When Sr4ZrTi3O12 (strontium zirconium titanium oxide) (#47) (+1% equibiaxial strain in (010)) is calculated with PET-MAD-S 1.6 (machine-learned potential), the volume is 13 Å³/atom. We ran DFT-PBEsol on ScY2InO6 (scandium yttrium indium oxide) (#146) and found that its volume is 13 Å³/atom. When NbBi2O6 (niobium bismuth oxide) (#61) (at a pressure of 10 GPa) is calculated with CHGNet 0.3.0 (machine-learned potential), the volume is 13 Å³/atom. In the lab, NbBi2O6 (Pbca) at ambient pressure shows a volume of 13.63 Å³/atom (295 K, diffraction). When La2FeGaO6 (R-3) is calculated with CHGNet 0.3.0 (machine-learned potential), the volume is 12 Å³/atom. When ZrGeSi4N8 (#160) (+2% equibiaxial strain in (11-20)) is calculated with SevenNet-l3i5+D3(BJ) (machine-learned potential), the volume is 10 Å³/atom. We ran PET-OMat-S (machine-learned potential) on SrCaAsI (#25) and found that its volume is 45 Å³/atom. When Pd3Cu3Sn2 (R-3m) (at 16 GPa) is calculated with PET-MAD-S 1.6 (machine-learned potential), the volume is 14 Å³/atom. We ran PET-MAD-S 1.6 (machine-learned potential) on α-WO3 (#130) and found that its volume is 14 Å³/atom. As measured, it has a volume of 13.74 Å³/atom (diffraction). When Mo3Ni3Ge2Si (#174) is calculated with DFT-PBEsol, the volume is 13 Å³/atom. When Fe3Ni2 intermetallic (#69) (+1% equibiaxial strain in (001)) is calculated with MACE-MPA-0 (machine-learned potential), the volume is 12 Å³/atom. When Mg5ZnO6 (magnesium zinc oxide) (#12) is calculated with rigid-ion Morse (force field), the volume is 9 Å³/atom. We ran MACE-MPA-0 (machine-learned potential) on W2Co3Ag intermetallic (#166) and found that its volume is 13 Å³/atom. We ran DFT-PBE on Cs3Rb2Br2I3 (I4/mmm) (+0.8% uniaxial strain along [001]) and found that its volume is 51 Å³/atom. We ran rSCAN on face-centered cubic Pt and found that its volume is 15 Å³/atom. Measurements on it find a volume of 15.08 Å³/atom (diffraction). We ran DFT (LDA) on Al2NP (#160) and found that its volume is 15 Å³/atom. We ran DFT-PBEsol on ordered Cd0.5Hg0.5S (#160) and found that its volume is 25 Å³/atom. We ran PET-OMat-S (machine-learned potential) on W2Al intermetallic (#136) (+1% equibiaxial strain in (110)) and found that its volume is 16 Å³/atom. When ordered AlAs0.5Sb0.5 (#115) (+1% equibiaxial strain in (001)) is calculated with SevenNet-l3i5 (machine-learned potential), the volume is 27 Å³/atom. We ran DFT-PBEsol on LiSbTe2 (#74) and found that its volume is 27 Å³/atom. We ran rVV10 on AlBCS (#156) and found that its volume is 12 Å³/atom. When LiCu intermetallic (#166) is calculated with PET-MAD-S 1.6 (machine-learned potential), the volume is 12 Å³/atom. When ordered Hf0.25Ti0.75O2 (#8) is calculated with GFN1-xTB (tight binding), the volume is 11 Å³/atom. We ran DFT-PBEsol on ZnMn3O7 (zinc manganese oxide) (#148) (-1% equibiaxial strain in (0001)) and found that its volume is 10 Å³/atom. We ran LAK on rutile WO2 and found that its volume is 11 Å³/atom. As measured, WO2 (P21/c) has a volume of 11.09 Å³/atom (diffraction).